DFT results

PET-OMat-S (machine-learned potential) run on Ta3NbP4 in Pmm2 finished: volume = 16.0 Å³ per atom
WC run on silica in Pna2_1 finished: volume = 13.5 Å³ per atom [experiment: SiO2 (P3221): volume = 13.03 Å³/atom (diffraction)]
r²SCAN run on La2PtAlPb2 in Imm2 finished: density of states within about 0.2 eV of the Fermi level = 0.581 states/eV per atom
rev-vdW-DF2 run on ordered MoSe0.5Te1.5 in P2_1/m, strained +1.12% in shear between [001] and [010] finished: density of states within about 0.4 eV of the Fermi level = 0.365 states/eV per atom, energy relative to the unstrained cell = 0.185 meV/atom, shear stress = 0.217 GPa
PBEsol run on In2NP in P-6m2 finished: mean Fermi velocity = 2.294 10⁵ m/s
PBE run on ordered Ge0.5Si0.5O2 in P2_1/c, biaxially strained by -2.4% in the (010) plane finished: lattice constant a = 5.047 Å, lattice constant b = 4.478 Å, lattice constant c = 5.046 Å, density = 5.265 g/cm³, mean distance to the nearest neighbour = 1.774 Å, shortest distance from Si to its first shell of neighbours = 1.746 Å
PBE+D3 run on ordered Mg0.5Zn0.5O in Cmmm, biaxially strained by -0.8% in the (001) plane (remark: without LO-TO splitting) finished: highest zone-center phonon frequency = 598 cm⁻¹
PBE+D3(BJ) run on SbNbS4 in P-6m2, biaxially strained by +1% in the (0001) plane finished: lattice constant a = 3.453 Å, lattice constant c = 11.90 Å, density = 4.635 g/cm³, mean distance to the nearest neighbour = 2.570 Å, shortest distance from Nb to its first shell of neighbours = 2.504 Å, longest distance from Nb to its first shell of neighbours = 2.504 Å
PBEsol run on TaWN2 in P-6m2, -2.25% biaxial strain in the (10-10) plane, other dimensions held finished: density of states within about 0.2 eV of the Fermi level = 0.385 states/eV per atom, mean Fermi velocity = 5.918 10⁵ m/s, energy relative to the unstrained cell = 33.65 meV/atom, mean in-plane stress, positive in tension = -24.05 GPa
PBE run on CuMnO2 in P4/mmm, P = 3 GPa finished: density of states within about 0.4 eV of the Fermi level = 0.386 states/eV per atom, largest spin moment on one atom = 4.095 μB [experiment: CuMnO2 (triclinic, magnetically ordered, P-1) at ambient pressure: ordered moment = 3.05 μB (powder, for Mn, earlier neutron diffraction)]
PBEsol run on ZrTaWC3 in P-3m1, -2.4% uniaxial strain along [1-100] finished: lattice constant a = 3.112 Å, lattice constant c = 15.62 Å, density = 12.30 g/cm³, mean distance to the nearest neighbour = 2.200 Å, shortest distance from Ta to its first shell of neighbours = 2.204 Å, longest distance from Ta to its first shell of neighbours = 2.228 Å
HSE06@PBE run on Sn4S5Se3 in Cm finished: calculated smallest direct gap = 1.292 eV [experiment: SnS1.25Se0.75 (alloy, P-3m1): optical gap = 1.71 eV (300 K, piezoreflectance)]
PET-OMat-S (machine-learned potential) run on InGaAlSb3 in Pmm2 finished: bulk modulus = 42 GPa
Stillinger-Weber (force field) run on HgZnSSe in R3m finished: volume = 23.8 Å³ per atom
LDA run on carbon dioxide in P4_2/mnm finished: volume = 8.1 Å³ per atom [experiment: CO2 (Pa-3): volume = 14.82 Å³/atom (150 K, diffraction)]
PBE run on Fe4Co3Pt in Cmmm, -2% uniaxial deformation along [010] finished: lattice constant a = 5.934 Å, lattice constant b = 11.38 Å, lattice constant c = 2.877 Å, density = 10.18 g/cm³, mean distance to the nearest neighbour = 2.471 Å, shortest distance from Co to its first shell of neighbours = 2.443 Å
PBE run on W2MnFe in P4/mmm finished: formation energy = 0.14 eV per atom
LDA run on ordered Si0.5Ge0.25Sn0.25 in Pmma, +0.8% uniaxial deformation along [100] finished: volume = 23.4 Å³ per atom
r²SCAN run on Ag4CuAuIn2 in Pmm2 finished: volume = 17.7 Å³ per atom
r²SCAN run on CaCoNiBi2 in I-4m2 finished: density of states within about 0.2 eV of the Fermi level = 0.468 states/eV per atom, spin polarisation near the Fermi level = -22.89 %, largest spin moment on one atom = 1.487 μB
SevenNet-0 (machine-learned potential) run on orthorhombic perovskite cadmium titanate in Pnma finished: energy relative to the R-3 structure = 41.73 meV/atom
PBEsol run on Li8TiO6 in R-3 (remark: doubtful) finished: mean electron effective mass = 3.68 electron masses
PBE run on ScCd2 in I4_1/amd finished: density = 6.769 g/cm³, mean distance to the nearest neighbour = 3.099 Å, lattice constant a = 4.484 Å, lattice constant c = 26.34 Å, mean distance from the Cd site to its 12 nearest neighbours = 3.143 Å
GFN1-xTB (tight binding) run on InGa2BAs4 in P3m1 finished: volume = 21.5 Å³ per atom